Calculated properties

HfZrGe2O8 (space group P422), +1.2% biaxial strain in the (001) plane by PET-OMAD-S (machine-learned potential) → atomic volume 10.3 A^3/atom
InP by optB88-vdW → polycrystalline Poisson's ratio ν (Hill average) 0.284, empirically estimated Vickers hardness 4.560 GPa, polycrystalline P-wave velocity 4.671 km/s, isotropic aggregate V_S 2.565 km/s, Θ_D (elastic) 286.0 K; vs measured: Poisson's ratio = 0.36, microindentation hardness = 4.3 GPa (300 K), longitudinal speed of sound = 5.16 km/s, transverse speed of sound = 3.1 km/s (zincblende, 300 K), Debye temperature = 321 K (zincblende, 0 K)
Li6NSb (space group P-6m2) by WC → DOS near E_F (about ±0.2 eV) 0.033 states/eV per atom
InAl2Sb3 (space group Cm), Cm order with 44% unlike pairs by revPBE (remark: doubtful: it includes the strain energy of another functional's geometry) → formation energy -0.16 eV/atom
CrFeAs2 (space group P-3m1), +1% biaxial strain in the (0001) plane by MACE-MPA-0 (machine-learned potential) (remark: doubtful: it relaxed to a cell whose proportions differ from the given one's by over 8%) → strain-induced change in total energy 0.475 meV atom⁻¹, mean in-plane normal stress in the tension-positive convention 0.481 GPa
CdZn2O3 (space group P63mc), +2.4% uniaxial strain along [0001] by optB88-vdW → wavenumber of the lowest-lying optical phonon at the Brillouin zone centre (negative if imaginary) 20.00 cm⁻¹
Ge2N2O (space group Cmc21) by r2SCAN → atomic volume 13.8 A^3/atom; vs measured: volume = 13.68 Å³/atom (diffraction)
La2YAlO6 (space group P3m1) by PBE → atomic volume 14.1 A^3/atom